First-principles data

formula & symmetry & theory & volume [Å³ per atom] & measured \\
\hline
VW3Cr4 & P4/mmm & r2SCAN+rVV10 & 13.2 & - \\
tetragonal Hf$_{3}$Ru$_{2}$Ga & P4/mmm & r2SCAN+SOC & 17.3 & - \\
tetragonal Mo$_{8}$C$_{3}$P & P422 & DFT-PBEsol & 12.1 & - \\
monoclinic BaCa$_{3}$Au$_{2}$O$_{4}$Cl$_{2}$ & Pm & DFT-PBEsol & 20.0 & - \\
orthorhombic ScTe (scandium monotelluride) & Cmcm & DFT-r2SCAN & 25.5 & ScTe (P63/mmc): volume 24.71 Å³/atom (293 K, diffraction) \\
Hf4TaN4 & I4/m & DFT-r2SCAN & 12.5 & - \\
AuN2Te & P-1 & HSE06+D3(BJ) & 25.1 & - \\
In2SiO & Fdd2 & DFT-r2SCAN & 21.3 & - \\
monoclinic Zr$_{4}$AsSeS$_{4}$ & Cm & SevenNet-0 (machine-learned potential) & 22.3 & - \\
Rb3K3Cd6As4P2 & C2/m & DFT-r2SCAN & 30.3 & - \\
monoclinic La$_{2}$NSeF & C2/m & DFT-r2SCAN & 22.1 & - \\
cubic Al$_{4}$PN$_{3}$ & Pm$\bar{3}$m & vdW-DF3-opt2 & 10.5 & - \\
monoclinic InAl$_{4}$P$_{2}$Sb$_{3}$ & Cm & DFT-PBEsol & 26.2 & - \\
orthorhombic Ta$_{2}$Pd & Fmmm & DFT-PBEsol & 16.4 & - \\
CaAl2Si2-type BaMg$_{2}$As$_{2}$ & - & DFT-HSE06 & 27.0 & - \\
SrHN & I4mm & PET-OMAD-S (machine-learned potential) & 13.9 & - \\
monoclinic Mn$_{4}$FeNi$_{5}$ & C2/m & DFT-r2SCAN & 12.3 & - \\
monoclinic In$_{4}$AlGaF$_{12}$ & C2/m & DFT-r2SCAN & 14.1 & - \\
rhombohedral Mg$_{2}$Au$_{4}$AgAl & R$\bar{3}$m & DFT-PBEsol & 16.7 & - \\
Lu2VBiO8 & I-4 & DFT-r2SCAN & 12.1 & - \\
wurtzite lithium bromide & P6$_{3}$mc & PBEsol+D3 & 23.7 & LiBr (Fm-3m): volume 20.81 Å³/atom (diffraction) \\
monoclinic Zr$_{4}$Ta$_{2}$C$_{5}$ & C2/m & DFT-HSE06 & 13.3 & - \\
orthorhombic W$_{2}$B$_{3}$ & Imm2 & DFT-PBEsol & 9.6 & - \\
monoclinic CdAl$_{4}$Sb$_{4}$Se & Cm & TM & 28.8 & - \\
orthorhombic Cr$_{4}$BC & Fdd2 & DFT-PBEsol & 8.9 & - \\
triclinic ordered Mg$_{0.25}$Cd$_{0.75}$Te$_{0.125}$S$_{0.125}$Se$_{0.75}$ & P1 & MACE-MPA-0 (machine-learned potential) & 29.8 & - \\
trigonal ZrPtS$_{3}$Te & P3m1 & r2SCAN+D3(BJ) & 22.8 & - \\
tetragonal BaSiN$_{2}$ & I$\bar{4}$2d & DFT-HSE06 & 14.3 & BaSiN2 (Cmce): volume 15.09 Å³/atom (150 K, diffraction) \\
Y4C2Te & R-3m & DFT-PBEsol & 22.3 & - \\
monoclinic Hf$_{6}$C$_{3}$O$_{2}$ & C2/m & DFT-PBEsol & 12.9 & - \\
HfTaMnAu9 & I4/mmm & DFT-PBEsol & 17.3 & - \\
monoclinic InAl$_{2}$Ga$_{2}$BP$_{6}$ & Cm & DFT-HSE06 & 19.7 & - \\